Simulation summary

With r²SCANh, we obtain for BaSCNCl (P2$_1$/m) an ε(0) of 7.0.

Calculations on SnZrO$_4$ (Cmmm) with DFT-r2SCAN yield an ε(0) of 18.4.

Calculations on silicon monoselenide (Cmc2$_1$) with r²SCANh yield an ε(0) of 9.0.

With r²SCAN+rVV10, with HSE06's ε∞, we obtain for Ra2CoO3 (Immm) an ε(0) of 45.1.

Calculations on ordered BeTe$_{0.5}$Se$_{0.5}$ (I$\bar{4}$2d) with DFT-r2SCAN yield an ε(0) of 8.0.

Calculations on Mg$_3$SrGeN$_4$ (Cm) with r²SCANh yield an ε(0) of 14.3.

Calculations on Zn$_3$La$_4$O$_9$ (Pnma) with r²SCAN0 yield an ε(0) of 37.1.

Calculations on geikielite (magnesium titanate) (R$\bar{3}$) with r²SCANh yield an ε(0) of 17.5. In experiments on it, the static permittivity is 17 (ceramic, at 5 GHz).

Calculations on MgZn2Se3 (Cc) with HSEsol yield an ε(0) of 8.2.

Calculations on magnesium aluminate spinel (Fd$\bar{3}$m) with DFT-r2SCAN yield an ε(0) of 7.9. Experiment gives it a static permittivity of 7.9 (polycrystal, 96.6% dense, 295 K, Hakki-Coleman microwave resonator).

With DFT-r2SCAN, we obtain for ordered Mg$_{0.4}$Cd$_{0.6}$Se (Cmc2$_1$) an ε(0) of 8.4.

With DFT-HSE06, we obtain for SbO$_5$P (C2/c) an ε(0) of 7.0.

Calculations on scheelite-type calcium tungstate with r²SCANh yield an ε(0) of 10.1. Measurements on it find a static permittivity of 10 (ceramic, microwave frequency).

With HSEsol, we obtain for Zn2SiTe4 (I-4) an ε(0) of 10.7.

Calculations on ordered Cd$_{0.8}$Zn$_{0.2}$S (Cmc2$_1$) with DFT-r2SCAN yield an ε(0) of 8.9.

With r²SCANh, we obtain for ZnAl2O4 spinel (Fd-3m) an ε(0) of 8.4. In the lab, ZnAl2O4 (Fd-3m) shows a static permittivity of 8.5 (spinel, ceramic, at microwave frequency).